{"compound": "HfSnSSe3", "space_group": "P3m1", "system": "selenium-site bromine (site 2 of 3), 8.33% Br substitution", "method": "DFT (LDA)", "calculated maximum bandgap in the neighbourhood of the Fermi energy [eV]": 0.314, "calculated gap between the highest occupied and lowest unoccupied levels [eV]": 0.000}
{"compound": "TiSi2C3", "space_group": "P3m1", "system": "Zr substituting for Ti (site 1 of 2), 1 in 8", "method": "DFT-PBEsol", "lattice parameter along the a axis [angstrom]": 3.154, "c lattice constant [angstrom]": 15.72, "mean distance between the dopant and its 4 nearest neighbours [angstrom]": 2.104, "relative variation of the volume per atom [%]": 1.102}
{"compound": "MoSi2-type Au2Al(1 1 0)", "system": "t_film = 9.4 Å", "method": "DFT (LDA)", "electron work function [eV]": 4.99}
{"compound": "SrMgO4", "space_group": "P21/c", "method": "DFT-PBEsol", "bulk elastic modulus [GPa]": 105}
{"compound": "Pt3Au2Cu(1 0 0)", "space_group": "C2/m", "system": "t_film = 12.9 Å", "method": "EAM (force field)", "surface energy γ [J m⁻²]": 1.88}
{"compound": "body-centered tetragonal In", "system": "substitutional gallium, 6.25% Ga substitution", "method": "DFT-PBE", "N(E) within ~0.4 eV of EF [states/eV per atom]": 0.442}
{"compound": "tetragonal TlInSe2", "space_group": "I4/mcm", "system": "(101) surface, 5.2 Å film", "method": "DFT (LDA)", "remark": "doubtful: it includes the strain energy of another functional's geometry", "surface energy γ [J m⁻²]": 0.38}
{"compound": "SnZnSSe", "space_group": "R3m", "system": "sheet, 3 layers", "method": "rev-vdW-DF2", "remark": "doubtful", "ionization potential [eV]": 5.18}
{"compound": "MgZnO2(0 1 0)", "space_group": "Cmmm", "system": "t_film = 3.9 Å", "method": "DFT (LDA)", "electron work function [eV]": 4.94}
{"compound": "TiMoS4", "space_group": "P-6m2", "method": "DFT (LDA)", "remark": "doubtful", "N(E) within ~0.4 eV of EF [states/eV per atom]": 0.230}
{"compound": "VSnO4(1 0 0)", "space_group": "Cmmm", "system": "t_film = 6.5 Å", "method": "PW91", "highest spin moment of any atom [μB]": 1.036}
{"compound": "monoclinic ZrO2", "space_group": "P21/c", "system": "(010) surface, 10.5 Å film", "method": "PBE0@PBE", "ionization potential [eV]": 5.22}
{"compound": "TiTaSi2(11-20)", "space_group": "P-6m2", "system": "t_film = 7.3 Å", "method": "DFT-PBEsol", "surface energy γ [J m⁻²]": 2.15}
{"compound": "alpha-Si3N4", "space_group": "P31c", "system": "nitrogen-site sulfur (site 4 of 4), sublattice concentration 1/16", "method": "DFT (LDA)", "remark": "doubtful: it includes the strain energy of another functional's geometry", "ΔE_sub [eV]": 5.10}
{"compound": "Sc2TaVO8", "space_group": "I-4", "method": "DFT-r2SCAN", "calculated E_gap [eV]": 2.81}
{"compound": "Li8PbO6", "space_group": "R-3", "system": "neutral lithium interstitial, cell size N_atoms = 30", "method": "vdW-DF-cx", "remark": "doubtful", "net μ_spin per cell [μB]": 0.123, "highest spin moment of any atom [μB]": 0.026}
{"compound": "CdSb4(0 0 1)", "space_group": "P2_1/c", "system": "t_film = 13.6 Å", "method": "PET-OMat-S (machine-learned potential)", "surface energy γ [J m⁻²]": 0.32}
{"compound": "TiW7", "space_group": "P2/m", "system": "neutral tungsten-site vacancy (site 3 of 4), cell size N_atoms = 32", "method": "DFT-PBE", "mean radial shift ⟨Δr⟩ of the defect's first neighbours (negative if inward) [angstrom]": -0.042, "maximum displacement of a host atom from its unrelaxed position [angstrom]": 0.062}
{"compound": "PtPdS4", "space_group": "P2/m", "system": "2D slab, layer count 1", "method": "PBE+D3(BJ)", "E_f [eV/atom]": -0.25}
{"compound": "FeTi2S4", "space_group": "C2/m", "system": "(001) surface, 15.0 Å film", "method": "DFT-PBEsol", "remark": "doubtful: it includes the strain energy of another functional's geometry", "surface energy γ [J m⁻²]": 1.76}
{"compound": "corundum V2O3", "space_group": "R-3c", "system": "(0001) surface, 9.5 Å film", "method": "DFT-PBEsol", "surface energy γ [J m⁻²]": 1.89}
{"compound": "delta′-Ti2N", "experiment": "volume 12.58 Å³/atom (diffraction)", "method": "SevenNet-0 (machine-learned potential)", "atomic volume [A^3/atom]": 12.7}
{"compound": "In2GaNAs2(1 0 0)", "space_group": "Imm2", "system": "t_film = 3.8 Å", "method": "DFT-PBEsol", "ionization potential [eV]": 5.36}
{"compound": "scheelite-type PbWO4(0 0 1)", "space_group": "I4_1/a", "system": "t_film = 6.0 Å", "method": "rev-vdW-DF2", "ionization potential [eV]": 7.43}
{"compound": "Li2PNO6", "space_group": "R32", "system": "lithium-site manganese, sublattice concentration 1/8", "method": "DFT-PBE", "remark": "doubtful: the moment doesn't fit the electron count, so bands are partly filled on this k-mesh", "net μ_spin per cell [μB]": 4.593, "highest spin moment of any atom [μB]": 4.112}
{"compound": "NbAs2(1 0 0)", "space_group": "C2/m", "system": "t_film = 8.1 Å", "method": "DFT (LDA)", "surface energy γ [J m⁻²]": 1.73}
{"compound": "Ni2GeSi(0 1 0)", "space_group": "Pmc2_1", "system": "t_film = 11.5 Å", "method": "DFT (LDA)", "electron work function [eV]": 4.68}
{"compound": "Sr2N(11-20)", "space_group": "R-3m", "system": "t_film = 9.6 Å", "method": "DFT-PBEsol", "electron work function [eV]": 2.27}
{"compound": "InGaO3", "space_group": "R32", "experiment": "InGaO3 (β-Ga2O3 type, C2/m): band gap 3.3 eV (approximate)", "method": "PBE+D3(BJ)", "calculated maximum bandgap in the neighbourhood of the Fermi energy [eV]": 1.388, "calculated gap between the highest occupied and lowest unoccupied levels [eV]": 1.388}
{"compound": "TaSiC2", "space_group": "P6_3mc", "system": "neutral carbon-site vacancy (next to 1 Si and 3 Ta), cell size N_atoms = 32", "method": "DFT-PBE", "mean radial shift ⟨Δr⟩ of the defect's first neighbours (negative if inward) [angstrom]": -0.123, "maximum displacement of a host atom from its unrelaxed position [angstrom]": 0.183}
{"compound": "MgIn6HfO12", "space_group": "C2", "method": "DFT (LDA)", "remark": "doubtful: it includes the strain energy of another functional's geometry", "E_f [eV/atom]": -2.05}
{"compound": "HgZnSe2", "space_group": "R3m", "method": "DFT-PBE", "lattice parameter along the a axis [angstrom]": 4.229, "c lattice constant [angstrom]": 20.89, "density [g cm⁻³]": 6.526, "mean distance to the closest neighbouring atom [angstrom]": 2.541, "avg. distance from Hg to its 4 NNs [angstrom]": 2.672}